Simulation summary

## MgGa₂HfO₆ in #146, +3% uniaxial deformation along [0001]
MACE-MPA-0+D3(BJ) (machine-learned potential) results
cell volume per atom: 10.8 Å^3/atom

## LaCoAl₄ in #63
WC results
D(E) averaged from about 0.4 eV below to about 0.4 eV above EF: 0.459 states/eV per atom

## MoPd in Pmma, +4.5% biaxial strain in the (100) plane, other dimensions held
GGA-PBEsol results
calculated band-gap energy: 0.00 eV

## decane (C₁₀H₂₂) in #2
r2SCAN+D3(BJ) results
cell volume per atom: 7.3 Å^3/atom
experiment: volume 7.93 Å³/atom (150 K, diffraction)

## NaLaNi6O8 in R-3
r²SCAN results
magnetic moment per atom: 0.00 μB per atom

## Eu2CuAu3Pb4 in C222
BEEF-vdW results
magnetic moment per atom: 1.41 μB per atom

## VCoGe2 in P4/nmm
GGA-PBEsol results
bulk modulus K: 161 GPa

## Cu2In2S3Te in C2, at 3 GPa
HSE results
maximum first-shell In–neighbour separation r_max: 2.717 angstrom
volumetric change: -4.528 %